First-principles data

tetragonal Ta2Mo3 (#139) / optB86b-vdW / formation energy: -0.19 eV per atom
tetragonal La3Ta2N6 (#139) / DFT-r2SCAN / formation energy: -1.65 eV per atom
rhombohedral LiInS2 (#166) / r2SCAN+rVV10 / formation energy: -1.12 eV per atom
orthorhombic K3Au4 (#63) / DFT-r2SCAN / formation energy: -0.34 eV per atom
orthorhombic MnGeN2 (#33) / r2SCANh / formation energy: -0.46 eV per atom
tetragonal ordered GaSb0.5P0.5 (#122) / DFT-r2SCAN / formation energy: -0.34 eV per atom
orthorhombic Pd3Sn2Sb (#63) / r2SCAN+rVV10 / formation energy: -0.49 eV per atom
CaF2-type NiSi2 / DFT-r2SCAN / formation energy: -0.35 eV per atom [experiment: formation enthalpy = -87.7 kJ/mol (thermochemical value of Oelsen and Samson-Himmelstjerna)]
CsCl-type TiFe / DFT-r2SCAN / formation energy: -0.23 eV per atom [experiment: formation enthalpy = -45 kJ/mol (at 298 K, by solution calorimetry)]
monoclinic Si16OS31 (#5) / B3LYP / formation energy: -0.76 eV per atom
ternary skutterudite Co2Ge3Se3, non-spin-polarized / r2SCAN+rVV10 / formation energy: -0.34 eV per atom
cubic Ne63Li (#225) / rev-vdW-DF2 / formation energy: 0.00 eV per atom
orthorhombic Y11Al20MoO48 (#22) / DFT-r2SCAN / formation energy: -3.48 eV per atom
monoclinic Ta5NbC6 (#12) / DFT-r2SCAN / formation energy: -0.68 eV per atom
triclinic Hg8Cd7TiTe8S8 (#1) / r2SCANh / formation energy: -0.47 eV per atom
monoclinic Sr2Al(CO3)F5 (#14) / DFT-HSE06 / formation energy: -3.29 eV per atom
rhombohedral Pd4Zn (#166) / DFT-r2SCAN / formation energy: -0.21 eV per atom
tetragonal Ti8Nb2CrSb5 (#97) / DFT-PBEsol / formation energy: -0.45 eV per atom
Li2NiW2O8 (P-1) / r2SCAN+U / formation energy: -2.18 eV per atom
Sr7W4O19 (C2/m) / r2SCAN+rVV10 / formation energy: -3.01 eV per atom
tetragonal Y5SiS4 (#87) / r2SCAN+rVV10 / formation energy: -2.08 eV per atom
monoclinic PdPtGe2 (#11) / DFT-r2SCAN / formation energy: -0.46 eV per atom
orthorhombic ZrTe5 (#63) / DFT-r2SCAN / formation energy: -0.58 eV per atom
Zr8Al32C32O (P3m1), no spin / DFT-r2SCAN / formation energy: -0.38 eV per atom